DFT results

Calculations on rock salt GaN with Ca on 6.25% of the cation sites and compensating vacancies on 2.08% of the N sites (stress-free, one quasi-random Ga45Ca3N47 cell) with PBEsol (remark: not checked against measurements) yield a lattice constant a of 4.324 angstrom.
Calculations on layered hexagonal (held flat) Al0.67Sc0.33N with B on 8.33% of the cation sites (clamped to the wurtzite phase's (0001) plane at -1% biaxial strain, one quasi-random Al28Sc16B4N48 cell) with r2SCAN+rVV10 (remark: not checked against measurements) yield a lattice constant a of 3.213 angstrom and a unit-cell parameter c of 4.669 angstrom.
Calculations on polar orthorhombic (Pca21) HfO2 with Gd on 12.5% of the cation sites, Ti on 6.25% of the cation sites and compensating vacancies on 3.12% of the O sites (stress-free, one quasi-random Hf26Gd4Ti2O62 cell) with r2SCAN (remark: not checked against measurements; the polar phase is strongly distorted) yield a lattice constant a of 5.229 angstrom, a b lattice parameter of 5.092 angstrom and a unit-cell parameter c of 5.103 angstrom.
Calculations on a (101) superlattice of rutile TiO2 and HfO2 (2 and 1 cation planes in turn, stress-free, space group P21/c, the ideal rutile cell's axes) with PBEsol (remark: not checked against measurements; the rutile cell can't hold a distortion that may lower it) yield an a of 4.666 angstrom, a b-axis lattice constant of 4.679 angstrom, a c-axis length of 3.036 angstrom, a volume per f.u. of 33.14 Å3 and a maximum deviation of the cell angles from 90° of 0.3 degrees.
Calculations on wurtzite AlN in which Ca replaces 18.8% of the cations and 6.25% of the N sites are left vacant for charge compensation (stress-free, one quasi-random Al39Ca9N45 cell) with PBEsol (remark: not checked against measurements) yield a lattice constant a of 3.245 angstrom and a unit-cell parameter c of 4.983 angstrom.
Calculations on wz-GaN with a cation-site Sc concentration of 12.5% (stress-free, one quasi-random Ga42Sc6N48 cell) with r2SCAN yield a lattice constant a of 3.226 angstrom and a unit-cell parameter c of 5.205 angstrom.
With r2SCAN+rVV10, we obtain for perovskite BaTiO3 with 6 Hf for Ti in 8 formula units (one quasi-random cell, stress-free, space group P4mm, pseudocubic axes a ≤ b ≤ c) (remark: not checked against measurements) an a of 4.115 angstrom, a b-axis lattice constant of 4.115 angstrom, a c-axis length of 4.156 angstrom, a volume per f.u. of 70.38 Å3 and a mean interoctahedral B–X–B bond angle of 178.0 degrees.
Calculations on h-BN-like GaN with 16.7% B substitution on the cation sublattice, layers constrained to be planar (clamped to the wurtzite phase's (0001) plane at +2% biaxial strain, one quasi-random Ga40B8N48 cell) with LDA (remark: not checked against measurements) yield a lattice constant a of 3.110 angstrom and a unit-cell parameter c of 5.065 angstrom.
Calculations on rutile TiO2 with 1 Ti replaced by Nd and 1 interstitial hydrogen in a supercell of 8 formula units (lowest arrangement found, stress-free, space group P1, the ideal rutile cell's axes a ≤ b) with r2SCAN+rVV10 (remark: not checked against measurements; the rutile cell is partly reconstructed) yield an a of 4.728 angstrom, a b-axis lattice constant of 4.828 angstrom, a c-axis length of 3.045 angstrom, a volume per f.u. of 34.60 Å3 and a maximum deviation of the cell angles from 90° of 5.4 degrees.
With LDA, we obtain for rutile TiO2 codoped with 1 Y_Ti and 1 Cl_O per 8 f.u. (lowest arrangement found, stress-free, space group Cm, the ideal rutile cell's axes a ≤ b) (remark: not checked against measurements) an a of 4.734 angstrom, a b-axis lattice constant of 4.738 angstrom, a c-axis length of 3.014 angstrom, a volume per f.u. of 33.67 Å3 and a maximum deviation of the cell angles from 90° of 5.1 degrees.
With r2SCAN+rVV10, we obtain for zincblende AlN with 4.17% of the cations replaced by Ca and 4.17% of the anions by O (stress-free, one quasi-random Al46Ca2N46O2 cell) (remark: not checked against measurements) a lattice constant a of 4.395 angstrom.
Calculations on wurtzite-structure ZnO alloyed with Mg at 50% cation-site occupancy, Mg atoms filling entire columns along c (stress-free, Zn24Mg24O48 cell) with PBEsol (remark: not checked against measurements) yield a lattice constant a of 3.255 angstrom and a unit-cell parameter c of 5.156 angstrom.
With r2SCAN, we obtain for the nickel silicide NiSi (space group #59) (axes a < b < c) an a of 2.952 angstrom, a b lattice parameter of 3.283 angstrom and a c-axis length of 4.669 angstrom. In experiments on it, a = 3.021 Å (synchrotron powder XRD, on the paper's own axes).
With PBEsol, we obtain for an anatase TiO2 supercell of 8 formula units with 1 Ti replaced by Al and 1 Li added interstitially (lowest arrangement found, stress-free, space group P222, the ideal anatase cell's axes a ≤ b) (remark: not checked against measurements) an a of 3.785 angstrom, a b-axis lattice constant of 3.785 angstrom, a c-axis length of 9.421 angstrom, a volume per f.u. of 33.75 Å3 and a maximum deviation of the cell angles from 90° of 0.2 degrees.
With LDA, we obtain for a rutile-type TiO2–SiO2 superlattice with (110) interfaces (2 and 2 cation planes in turn, stress-free, space group Pma2, the ideal rutile cell's axes a ≤ b) (remark: not checked against measurements; its symmetry isn't settled) an a of 4.387 angstrom, a b-axis lattice constant of 4.387 angstrom, a c-axis length of 2.791 angstrom, a volume per f.u. of 26.86 Å3 and a maximum deviation of the cell angles from 90° of 0.3 degrees.
With r2SCAN, we obtain for wz-Al0.83Sc0.17N with a cation-site La concentration of 12.5% (stress-free, one quasi-random Al34Sc8La6N48 cell) (remark: not checked against measurements) a lattice constant a of 3.300 angstrom and a unit-cell parameter c of 5.144 angstrom.